Crystal & Space group & System & Method & Average volume per atom [Å³ per atom] & experimental value \\
\hline
CuBe4O5 & P-4m2, No. 115 & - & r2SCAN+U & 8 & - \\
Ag2AlSn3Ge3 & P63/mmc & - & r²SCAN & 23 & - \\
AlRhZrO5 & P63mc & - & r²SCAN & 11 & - \\
Ca3Fe4Cu2As6 & C2/m, No. 12 & - & r²SCAN & 19 & - \\
monoclinic yttrium oxide & - & nonmagnetic calculation & r2SCAN+U & 14 & Y2O3 (Ia-3): volume 14.91 Å³/atom (diffraction) \\
BiSb2S5 & P-1 & - & r2SCAN+rVV10 & 25 & - \\
Mn12RuSn3 & Im-3m, No. 229 & - & r²SCAN & 16 & - \\
Ti2Ru2Si & P21/m & - & r²SCAN & 14 & - \\
AlSn3Sb3 & P-3m1, No. 164 & - & r2SCAN+rVV10 & 33 & - \\
TlIn3Al4Se8 & P-1 & - & r2SCAN+rVV10 & 25 & - \\
AlB4O6N & F-43m & - & r²SCAN & 8 & - \\
LaNbF7 & P21, No. 4 & - & HSE06+D3 & 17 & - \\
Ba3MoS6 & P1 & - & r²SCAN & 29 & - \\
Al3C & P1 & - & r²SCAN & 13 & - \\
Co2RhSi & P-3m1, No. 164 & - & r²SCAN & 12 & - \\
In2GeSe5 & Pc, No. 7 & - & r2SCAN+rVV10 & 28 & - \\
Bi2SbTe5 & P4/mmm, No. 123 & - & r2SCAN+rVV10 & 32 & - \\
SrCa2LaLuFe2Nb2As2N6S & I4mm, No. 107 & - & r²SCAN & 17 & - \\
Sc2SbTe3 & P21/m, No. 11 & - & r2SCAN+rVV10 & 30 & - \\
tetragonal cesium azide & - & - & r²SCAN & 22 & - \\
Y2Te2S & Fddd & - & r2SCAN+rVV10 & 31 & - \\
Mn3FeAl11 & P1, No. 1 & - & r²SCAN & 14 & - \\
NdCrO4 & I41/amd & - & r2SCAN+U & 14 & volume 14.22 Å³/atom (diffraction) \\
TiHg2 & P6/mmm, No. 191 & - & r2SCAN+D4 & 20 & - \\
Sr2MnOS3 & P21, No. 4 & - & r²SCAN & 22 & - \\
Cu2RuTe3 & Pca21, No. 29 & - & r2SCAN+rVV10 & 20 & - \\
Pd3SnO5 & P1, No. 1 & - & r2SCAN+rVV10 & 14 & - \\
Mg4SnB2 & Cm, No. 8 & - & r²SCAN & 17 & - \\
CuGa2Si2N5 & Cc & - & r²SCAN & 10 & - \\
Hf2TiN4 & R-3m & - & r²SCAN & 11 & - \\
Cu2HfO4 & I41/a & - & r²SCAN & 10 & - \\
HfIrSiTe6 & R-3m, No. 166 & - & r2SCAN+rVV10 & 28 & - \\